Computed values

Crystal & Space group & System & Theory & Average volume per atom [Å³/atom] & experimental value \\
\hline
Mo$_6$RhNi & Pm$\bar{3}$, no. 200 & - & r²SCAN & 15 & - \\
V2Al3 & C2/m & - & HSE12 & 14 & - \\
LuAlSi2 & P-3m1 & - & SevenNet-l3i5 (machine-learned potential) & 19 & - \\
SrCdO₂ & Pnma, orthorhombic & - & SevenNet-0 (machine-learned potential) & 16 & - \\
InGaSTe & P$\bar{3}$m1, no. 164 & - & rVV10 & 29 & - \\
Pt$_8$Co$_2$ZnHg & I4/mmm, no. 139 & - & vdW-DF2 & 17 & - \\
Zn$_2$Sn$_2$Bi$_3$As & C2, no. 5 & - & PBEsol & 32 & - \\
wurtzite CdSe & P6$_3$mc, no. 186 & - & Stillinger-Weber (force field) & 28 & volume = 28.05 Å³/atom (diffraction) \\
InAl$_3$Sb$_4$ & P3m1, no. 156 & - & PBE0 & 31 & - \\
beta-Nb$_2$N & - & - & PET-OMat-S (machine-learned potential) & 14 & - \\
BaCaN12 & Pm & - & r²SCAN & 15 & - \\
RbCaH2F & P4/mmm & +0.8% uniaxial strain along [100] & r²SCAN & 18 & - \\
CsSiS$_3$ & P$\bar{1}$, no. 2 & ε_[100] = -1.5%, uniaxial & r²SCAN & 28 & - \\
CuPtF6 & R-3 & -2% uniaxial strain along [0001] & PBEsol & 12 & unstrained CuPtF6 (P-1): volume = 12.28 Å³/atom (diffraction) \\
CaZnO$_2$ & Pnma, no. 62 & - & PBEsol & 12 & - \\
scheelite-type CaMoO4 & I41/a & - & SG4 & 13 & volume = 12.98 Å³/atom (diffraction) \\